First-principles data

crystal; symmetry; theory; r2SCAN band gap with spin-orbit coupling [eV]; expt.
Pb4RaS5; Immm; r2SCAN + spin-orbit coupling; 0.75; -
BeBa2Sb2; Ibam; r2SCAN + spin-orbit coupling; 0.53; -
InBiS3; Pnma; r2SCAN + spin-orbit coupling; 1.44; InBiS3 (Pnma): band gap = 1.3 eV (film, 500 nm, optical absorption)
ZnCdSeS; R3m; r2SCAN + spin-orbit coupling; 0.99; Cd0.5Zn0.5S0.5Se0.5 (wurtzite, P63mc): band gap = 2.45 eV (film, 300 K, optical transmission)